Calculated properties

PBEsol run on LiSbAs₂ (I4̄2d) (remark: without LO-TO splitting) finished: maximum zone-center phonon frequency (no LO-TO splitting) = 368 cm-1
r2SCAN run on HfScCu (I4mm) finished: average volume per atom = 19.0 Å³ per atom
HISS run on Sc₄Sb₂AsTe (Cmmm), on the lattice of Sc4Bi2AsTe finished: lowest q = 0 optical phonon frequency ν_opt (minus sign if imaginary) = 74.94 cm-1
PBEsol run on CdKP (P6₃/mmc) finished: harmonic average of the effective mass of holes over crystal directions = 0.079 mₑ, isotropic shear modulus μ (Hill approximation) = 21.94 GPa, modulus of elasticity (Hill average) = 54.02 GPa, single-crystal elastic constant C11 = 102.8 GPa, single-crystal elastic constant C12 = 39.79 GPa
PET-MAD-S 1.6+D3(BJ) (machine-learned potential) run on GaSnCsF₆ (P1) finished: E_f = -2.83 eV/atom
PBEsol run on HgCd₂BeSe₄ (Pmm2) finished: isotropic shear modulus μ (Hill approximation) = 19.57 GPa, modulus of elasticity (Hill average) = 52.54 GPa, ν_H = 0.342, aggregate compressional wave velocity V_P = 3.615 km s⁻¹, shear sound speed (polycrystalline) = 1.771 km s⁻¹
rVV10 run on GeAs₂Te₄ (R3̄m), -1.2% biaxial strain in the (0001) plane (remark: without LO-TO splitting) finished: maximum zone-center phonon frequency (no LO-TO splitting) = 184 cm-1
LDA run on MoSeTe (R3m) finished: electron band mass = 0.58 mₑ
HSE06 run on Sn₂AuNi (P3̄m1) (remark: doubtful: it includes the strain energy of another functional's geometry) finished: E_f = -0.23 eV/atom
PET-OMat-S (machine-learned potential) run on Cr₇Ge (Pm3̄), -1% biaxial strain in the (001) plane (remark: without LO-TO splitting) finished: maximum zone-center phonon frequency (no LO-TO splitting) = 326 cm-1
PBEsol run on InTi₃N (Cmmm) finished: computed band-gap energy = 0.00 eV
r2SCAN run on MoV₃ (Fm3̄m) finished: bulk modulus B_0 = 213 GPa
PBEsol run on D022 Pd₃Ta, +1.2% uniaxial strain along [100] (remark: without LO-TO splitting) finished: maximum zone-center phonon frequency (no LO-TO splitting) = 215 cm-1
vdW-DF2 run on Nb₂GaC (niobium gallium carbide) (R3m) finished: E_f = -0.46 eV/atom
HISS+SOC run on NbZrN₂ (Pmmn) finished: density of states N(E) averaged over approximately E_F ± 0.2 eV = 0.333 states/eV per atom
rVV10 run on ReHf₂S₃Te₃ (P3m1) finished: density of states N(E) averaged over approximately E_F ± 0.2 eV = 0.476 states/eV per atom, isotropic shear modulus μ (Hill approximation) = 18.73 GPa, modulus of elasticity (Hill average) = 47.62 GPa, single-crystal elastic constant C11 = 93.39 GPa, single-crystal elastic constant C12 = 26.51 GPa, single-crystal elastic constant C13 = 14.00 GPa
PBEsol run on zinc-blende CdS (F-43m), -0.5% biaxial strain in the (110) plane (remark: without LO-TO splitting) finished: maximum zone-center phonon frequency (no LO-TO splitting) = 237 cm-1 [experiment: CdS (F-43m): highest zone-centre phonon 246 cm⁻¹ (film, 4.1 nm, 100 K, in situ resonant Raman)]
r2SCAN run on InBSb₂ (P4̄m2), +0.8% uniaxial strain along [001] finished: average volume per atom = 26.0 Å³ per atom
PBEsol run on RhW (Pmma) (remark: doubtful: differences from other cells or methods may come from unequal k-meshes, smearings or other settings) finished: lowest q = 0 optical phonon frequency ν_opt (minus sign if imaginary) = 89.81 cm-1
evGW0@r2SCAN run on Ga2AlPAs2 (P3m1), +0.75% biaxial strain in the (0001) plane finished: computed band-gap energy = 1.86 eV
HSE06 run on cubic copper nitride, +2.4% biaxial strain in the (110) plane finished: lowest q = 0 optical phonon frequency ν_opt (minus sign if imaginary) = 99.47 cm-1
PBEsol run on ordered Sn₀.₅Ge₀.₂Si₀.₃ (Imm2) finished: bulk modulus B_0 = 56 GPa
PBEsol run on GaAuSe₂ (P4₂/m) finished: E_f = -0.31 eV/atom
r2SCAN run on Sn2PbGeSe2Te2 (Pm) (remark: doubtful) finished: electron band mass = 0.28 mₑ
HSE06 run on CuDyP₂ (I4̄m2) finished: computed band-gap energy = 0.00 eV
r2SCAN run on TiHfN₂O (I4mm), -0.8% biaxial strain in the (110) plane finished: ΔE vs. the undeformed cell = 2.465 meV/atom, mean biaxial stress (tension positive) = -3.170 GPa
LDA run on GaTi₃B₄ (Pmmm) finished: computed band-gap energy = 0.00 eV
PET-OMat-S (machine-learned potential) run on KCoO2 (P4/nmm), +2% biaxial strain in the (001) plane (remark: not the ground state; without LO-TO splitting) finished: maximum zone-center phonon frequency (no LO-TO splitting) = 752 cm-1
HSE06 run on Sc3PTe2 (I4/mmm) finished: density of states N(E) averaged over approximately E_F ± 0.2 eV = 0.356 states/eV per atom, isotropic shear modulus μ (Hill approximation) = 39.96 GPa, modulus of elasticity (Hill average) = 99.36 GPa, single-crystal elastic constant C11 = 139.4 GPa, single-crystal elastic constant C12 = 59.92 GPa, single-crystal elastic constant C13 = 38.13 GPa
MS-B86bl run on WO₂ (tungsten dioxide) (Fm3̄m), +0.5% biaxial strain in the (001) plane finished: average volume per atom = 10.0 Å³ per atom [experiment: unstrained WO2 (P21/c): volume 11.09 Å³/atom (diffraction)]
r2SCAN run on Pb2SSe (I41/amd) finished: E_f = -0.68 eV/atom
HSE06 run on HfTaN (Cmmm) finished: average volume per atom = 14.3 Å³ per atom